DFT results

Measurements on Al0.5In0.5N (alloy, wurtzite, P63mc) find an optical gap of 2.56 eV (film, sputtered on sapphire, degenerate n-type 10^20-10^21 cm-3, Burstein-Moss shifted). InAlN2 [P3m1, trigonal] (under uniaxial strain of +3% in the [0001] direction, other dimensions fixed) was studied in hybrid DFT (HSE06), where its calculated bandgap energy equals 1.5 eV.
Within HSE03, ScInN2 [R-3m, rhombohedral] ((0001) biaxial strain, ε = -0.8%) is found to have a calculated bandgap energy of 2.8 eV.
PdNi [P-3m1, trigonal] ((0001) biaxial strain, ε = -2%) was studied in revPBE, where its calculated bandgap energy equals 0.0 eV.
Within WC, Bi7AsS4 [P3m1, trigonal] is found to have a calculated bandgap energy of 0.0 eV.
When Mo2S3Se (alloy, P63/mmc) is measured, the optical gap is 1.79 eV (1 layer, photoluminescence). Mo2S3Se [P3m1] was studied in HSE06@PBE, where its calculated bandgap energy equals 1.2 eV.
WMo7N8 [P2/m, monoclinic] (under uniaxial strain of +3% in the [100] direction, other dimensions fixed) was studied in DFT (PBE), where its calculated bandgap energy equals 0.0 eV.
Cu12AlZnBi2 [P-6m2, hexagonal] (under uniaxial strain of -2.4% in the [11-20] direction, other dimensions fixed) was studied in BLYP, where its calculated bandgap energy equals 0.0 eV.
BaSnZr2O6 [P4/mmm, tetragonal] was studied in PBE0@PBE, where its calculated bandgap energy equals 4.6 eV.
Ga2AlAs2Sb [Imm2, orthorhombic] (under uniaxial strain of -2.25% in the [100] direction, other dimensions fixed) was studied in HSE06@PBE, where its calculated bandgap energy equals 1.1 eV.
In3ScO6 [R3, rhombohedral] ((0001) biaxial strain, ε = -3%) was studied in DFT (PBE), where its calculated bandgap energy equals 2.1 eV.
AuSiAs [F-43m, cubic] was studied in DFT-LDA, where its calculated bandgap energy equals 0.0 eV.
AlB5N4Sb2 [P3m1, trigonal] was studied in DFT-LDA, where its calculated bandgap energy equals 0.0 eV.
TiSn3S4Se4 [C2/m] (+3% biaxial strain in the (010) plane, other dimensions held) was studied in DFT (r2SCAN) (remark: doubtful: the gap is so narrow that the bands may be crossed or inverted), where its calculated bandgap energy equals 0.1 eV.
A sheet of SnO2 was studied in HSEsol, where its calculated bandgap energy equals 4.5 eV.
Experiment gives GaAlO3 (alloy, R-3c) a band gap of 6.45 eV (film, XPS energy-loss onset). GaAlO3 [Cm, monoclinic] ((001) biaxial strain, ε = -3%) was studied in GW (G0W0 from PBEsol), where its calculated bandgap energy equals 5.4 eV.
Within HSEsol, KNaCr2Se4 [C2/m] (no spin) is found to have a calculated bandgap energy of 0.0 eV.
Measurements on unstrained GeO2 (rutile, P42/mnm) find a band gap of 4.6 eV (single crystal, spectroscopic ellipsometry). Within BLYP, GeO2 [I-4m2, tetragonal] ((100) biaxial strain, ε = +1%) is found to have a calculated bandgap energy of 3.4 eV.
Within HSE06@PBE, HfSn3S2Se6 [P3m1] (+1.6% biaxial strain in the (0001) plane, other dimensions held) is found to have a calculated bandgap energy of 1.2 eV.
TaNb2VO10 [Pm, monoclinic] (ε_[100] = -1.5%, uniaxial) was studied in DFT (PBEsol), where its calculated bandgap energy equals 1.5 eV.
Cs2AgPBr6 [P4/mmm, tetragonal] (with the lattice vectors of Cs2AuPBr6) was studied in DFT (PBEsol), where its calculated bandgap energy equals 0.0 eV.
Within DFT-LDA, GaAl [C2/m, monoclinic] ((001) biaxial strain, ε = +2%) is found to have a calculated bandgap energy of 0.0 eV.
Within DFT (PBEsol), Sr2HfZrO6 [I4/m, tetragonal] ((001) biaxial strain, ε = -0.8%) is found to have a calculated bandgap energy of 3.9 eV.
BaCaF2Cl2 [R3m] was studied in DFT-LDA, where its calculated bandgap energy equals 5.4 eV.
ZrRuN2 [R-3m, rhombohedral] (under uniaxial strain of +3% in the [11-20] direction, other dimensions fixed) was studied in GW (G0W0 from PBEsol), where its calculated bandgap energy equals 0.8 eV.